First-principles data

At the r2SCAN+rVV10 level, Ti3Mo3Ge2 (R32, #155) shows a largest atomic magnetic moment of 0.24 μB, a μ0M of 0.10 T, an abs(P(EF)) of 8 % and an E(lowest non-FM order) − E(FM) of 11 meV per magnetic atom.
At the HSE level, Sr2PbO4 (I4/mmm, #139) shows a computed band gap of 2.64 eV. When Sr2PbO4 (orthorhombic Pbam) is measured, the band gap is 1.75 eV (powder, 300 K, UV-Vis diffuse reflectance).
According to HSE, NaMoO3F (Pc) has a magnetic moment per atom of 0.00 μB/atom.
At the r2SCAN+rVV10 level, KCaH3 (Pnma) shows a ΔHf of -0.50 eV per atom.
According to r²SCAN, SrGeTeO6 (P312, #149) has an electron effective mass m* of 0.48 m0.
At the r²SCAN level, NaBeN (Cmce) shows a density of 2.36 g cm⁻³, a decomposition energy (negative if stable) of -46 meV/atom and an atomization energy per atom of 3.97 eV per atom.
At the r²SCAN level, Na3Li5Si2O8 (C2/c, #15) shows a static dielectric constant of 9.2.
At the HSE level, K2RuSnH6 (Fm-3m, #225) shows a ΔHf of -0.06 eV per atom.